Simulation summary

GGA-PBEsol gives Sc2PtPd [#225] a minimum optical phonon frequency ω_min at the Γ point (imaginary modes negative) of 69.33 cm-1, an EPC constant λ of 0.494 and an electron mean free path at 300 K of 5.910 nm.
GGA-PBEsol predicts that Rb2Zn2OSe2 [C2/m] (+2% uniaxial strain along [100]) (remark: without LO-TO splitting) has a top zone-centre optical mode of 611 cm-1.
r²SCAN+D3(BJ)-ATM predicts that Cs2Li2PtO4 [C2/m] has a conduction-band effective mass of 1.75 m₀.
r²SCAN predicts that Fe3Mo3Ge2 [#155] (remark: doubtful: two programs disagree under PBEsol) has a near-Fermi-level density of states (DOS, window half-width ≈ 0.4 eV) of 0.692 states/eV per atom and an alloy formation enthalpy from the Pm-3n parent compounds Fe3Ge and Mo3Ge of 242.6 meV/atom.
r²SCAN predicts that In2BP3 [#119] (under uniaxial strain of +1.5% in the [001] direction) has a minimum optical phonon frequency ω_min at the Γ point (imaginary modes negative) of 58.08 cm-1, an average κ_L at 300 K of 13.83 W m⁻¹ K⁻¹, a κ_L perpendicular to c at 300 K of 14.64 W m⁻¹ K⁻¹ and a directionally averaged lattice thermal conductivity at 300 K without isotope scattering of 13.89 W m⁻¹ K⁻¹.
OFR2 predicts that Ru2Ge [P-62m] has a volume of 14.2 A^3/atom.
HISS predicts that Zn2TiGeO6 [#146] has a bulk modulus B of 238 GPa.
r²SCAN predicts that Rb2KCu3Cl6 [C2/m] (remark: doubtful) has a harmonic mean of the directional hole effective masses of 4.687 m₀.
HSE06 gives Ca2IrInN [#123] a second-order elastic constant C33 of 359.5 GPa, a second-order elastic constant C44 of 49.87 GPa, a VRH Poisson's ratio of 0.312, a v_L (polycrystal) of 4.323 km s⁻¹, a transverse elastic wave velocity in the polycrystal of 2.260 km s⁻¹ and a Debye temperature from elastic constants of 277.0 K.
r²SCAN predicts that ordered AlP0.4As0.6 [#119] (+2% (110) biaxial strain) has an out-of-plane strain ε_⊥ for the (110) orientation of -1.958 %.
r²SCAN predicts that paramontroseite VO2 [Pnma] (+1.2% biaxial strain in the (010) plane) has a largest O–ligand distance in the first coordination shell of 2.092 Å and an out-of-plane strain ε_⊥ for the (010) orientation of -0.216 %.
GGA-PBEsol predicts that PdNiAuSn [#119] has a volume of 15.5 A^3/atom.
r²SCAN predicts that ordered Sc3Al0.5Ga0.5Si2 [#12] (+1.6% (001) biaxial strain) (remark: without LO-TO splitting) has a top zone-centre optical mode of 381 cm-1.
GGA-PBEsol predicts that AlB5Sb5As [Pm] has a minimum optical phonon frequency ω_min at the Γ point (imaginary modes negative) of 70.97 cm-1.
MACE-MPA-0 (machine-learned potential) predicts that ZrZnGa2 [#123] has a second-order elastic constant C44 of 73.99 GPa, a VRH Poisson's ratio of 0.259, a v_L (polycrystal) of 5.350 km s⁻¹, a transverse elastic wave velocity in the polycrystal of 3.051 km s⁻¹ and a Debye temperature from elastic constants of 393.6 K.
HSE06 gives LaPtAs [#109] (-1.5% (110) biaxial strain) a near-Fermi-level density of states (DOS, window half-width ≈ 0.2 eV) of 0.324 states/eV per atom, a ΔE vs. the undeformed cell of 6.357 meV/atom and a mean in-plane stress σ_∥ (positive = tensile) of -3.079 GPa.
rVV10 gives Ba2Ag2CoO2Se2 [I4/mmm] (remark: doubtful: it includes the strain energy of another functional's geometry) a heat of formation of -1.32 eV per atom.
mBEEF gives NbMo2 [#65] a near-Fermi-level density of states (DOS, window half-width ≈ 0.2 eV) of 0.519 states/eV per atom.
r²SCAN predicts that yttrium diselenide [#12] has a maximum phonon frequency at Γ (simulation cell) of 287.5 cm-1.
HSE06 predicts that A15 triniobium tin has a volume of 18.5 A^3/atom. Experiment gives Nb3Sn (Pm-3n) a volume of 18.64 Å³/atom (diffraction).
PET-OMat-S+D3(BJ) (machine-learned potential) gives HfS3 [P21/m] (+3% uniaxial strain along [100]) a ΔE vs. the undeformed cell of 5.918 meV/atom and a uniaxial stress (tension positive) of 3.037 GPa.
SevenNet-l3i5 (machine-learned potential) gives ordered HgS0.2Se0.2Te0.6 [#160] (under uniaxial strain of -1% in the [0001] direction) (remark: without LO-TO splitting) a top zone-centre optical mode of 221 cm-1.
r²SCAN predicts that Pt8AgAu [#10] has a heat of formation of 0.00 eV per atom.
rVV10 gives N2SeS2O2 [#15] a volume of 17.6 A^3/atom.
GGA-PBEsol gives LaThN2I [P21/m] (at 1 GPa) a theoretical minimum direct band gap of 2.233 eV.
PET-MAD-S 1.6 (machine-learned potential) predicts that wurtzite magnesium selenide [#186] (-2.4% (10-10) biaxial strain) has an average κ_L at 300 K of 20.12 W m⁻¹ K⁻¹, a κ_L perpendicular to c at 300 K of 19.22 W m⁻¹ K⁻¹, a κ_L along the c axis at 300 K of 21.92 W m⁻¹ K⁻¹ and a directionally averaged lattice thermal conductivity at 300 K without isotope scattering of 21.89 W m⁻¹ K⁻¹.
optB86b-vdW predicts that BaAuSn3 [#107] has a theoretical band gap of 0.00 eV.
r²SCAN predicts that CaLaPd2As2 [P-3m1] (+1.2% uniaxial strain along [11-20]) has a minimum optical phonon frequency ω_min at the Γ point (imaginary modes negative) of 68.53 cm-1.
HSE06 gives PdCu4 [I4/m] (+0.75% uniaxial strain along [001]) a volume of 12.7 A^3/atom. Experiment gives unstrained PdCu4 (P42/m) a volume of 12.44 Å³/atom (diffraction).
r²SCAN predicts that Ti3Co2Ir3 [P-62m] (-2.4% uniaxial strain along [0001]) (remark: without LO-TO splitting) has a top zone-centre optical mode of 285 cm-1.
GGA-PBEsol predicts that CsZnI3 [#36] has a transverse elastic wave velocity in the polycrystal of 0.884 km s⁻¹ and a Debye temperature from elastic constants of 84.36 K.
r²SCAN gives ordered Ba0.5Sr0.5Cl2 [#129] (2/2 SL) (remark: doubtful) a conduction-band effective mass of 0.48 m₀.